V3Tc2C3 [I4/mmm] / r²SCAN / density: 7.68 g/cm^3 / cohesive energy Ec: 6.66 eV atom⁻¹ / total density of states (TDOS) at EF: 0.521 per eV per atom
ScGaTe2Se [P2_1/m] / r2SCAN+rVV10 / magnetic moment per atom: 0.00 μB/atom
BaMnCrO6 [P-3m1] / r2SCAN+U / density: 4.12 g/cm^3 / formation energy ΔEcp relative to the most competing phases: 114 meV atom⁻¹ / total density of states (TDOS) at EF: 0.16 per eV per atom
TaW2N5 [P31m] / r²SCAN / magnetic moment per atom: 0.00 μB/atom
La3TiO6 [Cmc21] / r2SCAN+U (remark: not an altermagnet) / maximum spin polarization of the current over all directions: 0.00 % / largest altermagnetic band splitting: 0.00 eV / average altermagnetic spin splitting: 0.000 eV
Ti5Si4 [P4_12_12] / r²SCAN / magnetic moment per atom: 0.00 μB/atom
Cu2MnTe2 [P-3m1] / r²SCAN / formation energy: -0.18 eV atom⁻¹
Mn3Bi [P6_3/mmc] / r²SCAN / magnetic moment per atom: 0.00 μB/atom
InAlBi2 [Pccm] / r2SCAN+rVV10 / formation energy: 0.05 eV atom⁻¹
CdMoN2 [P6_3/mmc] / r²SCAN / V/N: 11.2 A^3/atom
half-Heusler ScAgC / r²SCAN / calculated bandgap energy: 0.66 eV
AgNi3Fe2O4(BO3)2 [P2/m] / r2SCAN+U / calculated bandgap energy: 0.15 eV
Hf2TaC3 [P6_3/mmc] / r²SCAN / formation energy: -0.93 eV atom⁻¹
Ti4Si [Pbcm] / r²SCAN (remark: the magnetic order is undecided) / magnetic moment per atom: 0.00 μB/atom
MgB12H9 [C2/m], (001) face / r²SCAN / valence band maximum below the vacuum level: 5.98 eV
Fe2O3 [I2_12_12_1] / HSE / formation energy: -1.73 eV atom⁻¹ [experiment: Fe2O3 (R-3c): formation enthalpy -823 kJ/mol (298 K)]
Hf(CO3)2 [P6_3/mmc] / r2SCAN+rVV10 / V/N: 13.6 A^3/atom
Sc5C2 [P-3m1] / r²SCAN / V/N: 18.8 A^3/atom
Al3Si [Pm-3m] / r²SCAN / formation energy: 0.15 eV atom⁻¹
Y6CrTe2 [P-62m] / r²SCAN / density: 5.51 g/cm^3 / formation energy ΔEcp relative to the most competing phases: 42 meV atom⁻¹ / cohesive energy Ec: 4.30 eV atom⁻¹ / total density of states (TDOS) at EF: 0.63 per eV per atom
CaMn4Al8 [I4/mmm] / r²SCAN / shear modulus μ: 68 GPa / Young's modulus: 160 GPa
alpha-TeO2 [P4_12_12] / HSE / calculated smallest direct gap: 4.26 eV [experiment: smallest direct gap 3.79 eV (alpha-TeO2 (paratellurite), powder, diffuse reflectance spectroscopy)]
Ca2CoO4 [Fddd] / PBE0 / magnetic moment per atom: 0.00 μB/atom
Fe6Ni2N [P4/mmm] / r²SCAN (remark: the magnetic order is undecided) / magnetic moment per atom: 0.00 μB/atom
BiScTe3 [R-3m] / r2SCAN+rVV10 / density: 6.46 g/cm^3 / cohesive energy Ec: 3.67 eV atom⁻¹
La5Rh3Se2 [R-3m] / r²SCAN / calculated bandgap energy: 0.00 eV
ScGaN2 [P3m1] / r²SCAN / formation energy: -1.38 eV atom⁻¹
Co6RhPd [Fm-3m] / r²SCAN / V/N: 12.0 A^3/atom
Ag4O(SeO4) [I-4] / HSE / calculated smallest direct gap: 1.20 eV / density: 5.76 g/cm^3 / formation energy ΔEcp relative to the most competing phases: 45 meV atom⁻¹
LaFeSnO5 [Pna2_1] / r2SCAN+U+rVV10 / highest magnetic moment on any atom: 3.97 Bohr magnetons / saturation magnetization: 0.00 T / ferromagnetic stabilization energy relative to the lowest competing magnetic order: -86 meV per magnetic atom
Na2SrGe [Fm-3m] / r2SCANh / calculated bandgap energy: 0.45 eV
AlBO3 [C2/c] / r²SCAN / density: 3.81 g/cm^3 / formation energy ΔEcp relative to the most competing phases: 51 meV atom⁻¹ / cohesive energy Ec: 6.57 eV atom⁻¹